## tetragonal Ga₂NiRhLa (I4̄m2, tetragonal)
r2SCAN results
ρ_calc: 8.019 g/cc
avg. NN distance r_NN: 2.593 angstrom
a: 4.162 angstrom
c lattice constant: 10.52 angstrom
average of the 16 shortest interatomic distances from the La site: 3.301 angstrom

## Ba6Se3TeS2 (C2/m), -1% biaxial strain in the (001) plane
B3LYP results
theoretical band gap: 3.09 eV

## M-yttrium tantalate (C2/c, monoclinic), +3% uniaxial strain along [100]
HSE06 results
theoretical band gap: 5.87 eV
measured: unstrained YTaO4 (C2/c): optical gap = 5.0 eV (single crystal, absorption edge from Tauc plots of polarized transmittance)

## rhombohedral ZnBa (R3̄m, rhombohedral)
MACE-MPA-0 (machine-learned potential) results
volume per atom: 40.7 Å³/atom

## zinc-blende AlAs (F-43m), +0.5% biaxial strain in the (111) plane
MACE-MPA-0 (machine-learned potential) results
energy difference ΔE with respect to the unstrained lattice: 0.600 meV atom⁻¹
average in-plane normal stress (+ tensile, − compressive): 0.819 GPa

## Cd2BeSSe2 (P3m1)
SCAN+rVV10 results
theoretical band gap: 1.39 eV

## triclinic MgLiSc₄ (P1̄, triclinic)
r2SCAN results
remark: doubtful: the cells may differ in a second way, such as a distortion that only some of them made, so their differences needn't come from the stated change
avg. NN distance r_NN: 2.995 angstrom
average bond length from Mg to its 12 closest atoms: 3.220 angstrom
average bond length from Li to its 12 closest atoms: 3.215 angstrom

## PdNiSi2 (Cm)
r2SCAN results
volume per atom: 12.9 Å³/atom

## CuAu-type copper indium sulfide
PBEsol results
softest optical mode frequency at q = 0 (negative if unstable): 65.32 cm^-1
κ_l,avg (300 K): 12.84 W m-1 K-1
lattice contribution to the thermal conductivity normal to the c axis at 300 K: 14.03 W m-1 K-1
lattice contribution to the c-axis thermal conductivity at 300 K: 10.47 W m-1 K-1
average κ_L at 300 K (isotopically pure): 12.94 W m-1 K-1
measured: CuInS2 (chalcopyrite, I-42d): thermal conductivity = 0.037 W/(cm K)

## rhombohedral AuK₃S₂ (R3̄c, rhombohedral)
r2SCAN results
low-frequency dielectric constant: 6.2

## rhombohedral Rh₂BaSi (R3̄m, rhombohedral)
HSE06 results
incompressibility: 77 GPa

## Ge9Si (R3m)
PET-OMat-S (machine-learned potential) results
E_f: 0.01 eV per atom

## monoclinic AgNaF₂ (P2₁/m, monoclinic), -1% uniaxial strain along [100]
evGW@r2SCAN results
theoretical minimum direct band gap: 4.882 eV

## tetragonal GaIn₂P₂As (I4̄m2, tetragonal), +1.5% biaxial strain in the (001) plane
GFN1-xTB (tight binding) results
volume per atom: 25.5 Å³/atom

## SrCaBiI (R3m)
LAK results
volume per atom: 40.1 Å³/atom

## MgHfIrIn (F-43m)
HSE06 results
remark: without LO-TO splitting
maximum zone-center phonon frequency (no LO-TO splitting): 267 cm^-1

## La3CuSnSe7 (P63), +2.4% biaxial strain in the (0001) plane
HSE06 results
theoretical minimum direct band gap: 2.456 eV

## hexagonal Ca₃NSb (P6₃/mmc, hexagonal)
r2SCAN+D4+SOC results
electron effective mass m*: 0.45 mₑ

## monoclinic InSnRbBr₄Cl₂ (C2, monoclinic), -0.8% biaxial strain in the (001) plane
r2SCAN results
first-shell Rb bond distance (max.): 3.494 angstrom
strain along the (001) plane normal: 1.265 %

## BaCaMg2Au4Sn2 (C222)
TPSS results
density of electronic states g(E) within roughly 0.4 eV on either side of the Fermi level: 0.498 states/eV per atom

## V2WTa2 (R-3m), on the lattice of V2WMo2
HSE06 results
density of electronic states g(E) within roughly 0.2 eV on either side of the Fermi level: 0.980 states/eV per atom

## B1 cadmium(II) oxide, +2.4% biaxial strain in the (001) plane
HISS results
energy difference ΔE with respect to the unstrained lattice: 8.729 meV atom⁻¹
average in-plane normal stress (+ tensile, − compressive): 4.261 GPa

## tetragonal Al₄AuPt (P4/mmm, tetragonal)
LDA results
remark: doubtful
density of electronic states g(E) within roughly 0.4 eV on either side of the Fermi level: 0.384 states/eV per atom

## tetragonal YLa₂Al (I4̄m2, tetragonal)
r2SCAN results
remark: without LO-TO splitting
maximum zone-center phonon frequency (no LO-TO splitting): 174 cm^-1

## orthorhombic ordered In₀.₇₅Al₀.₂₅As (Pmm2, orthorhombic)
SCAN+rVV10 results
theoretical minimum direct band gap: 0.494 eV

## monoclinic SnCdCu₂Te₃S (Cm, monoclinic)
r2SCAN results
maximum zone-centre phonon frequency ω_max of the modelled cell: 287.6 cm^-1
alloy formation enthalpy from the I4̄2m parent compounds Cu₂CdSnTe₄ and Cu₂CdSnS₄: 20.40 meV atom⁻¹

## Mo3WN2 (Pmm2), +2% uniaxial strain along [001], other dimensions held
PBEsol results
density of electronic states g(E) within roughly 0.2 eV on either side of the Fermi level: 0.390 states/eV per atom
energy difference ΔE with respect to the unstrained lattice: 8.583 meV atom⁻¹
uniaxial stress (tension positive): 11.33 GPa

## YAlH6 (R-3m)
rSCAN results
density of electronic states g(E) within roughly 0.2 eV on either side of the Fermi level: 0.026 states/eV per atom

## YOBr (R-3m)
HSE06+D3(BJ) results
volume per atom: 20.1 Å³/atom

## monoclinic Sn₄PtPd₂ (C2/m, monoclinic)
MACE-MPA-0 (machine-learned potential) results
incompressibility: 93 GPa

## IrAgCu3 (Cm)
r2SCAN+rVV10 results
density of electronic states g(E) within roughly 0.2 eV on either side of the Fermi level: 0.503 states/eV per atom

## orthorhombic SnHfO₄ (Cmmm, orthorhombic)
PET-MAD-S 1.6 (machine-learned potential) results
softest optical mode frequency at q = 0 (negative if unstable): 118.7 cm^-1
κ_l,avg (300 K): 31.02 W m-1 K-1
average κ_L at 300 K (isotopically pure): 31.61 W m-1 K-1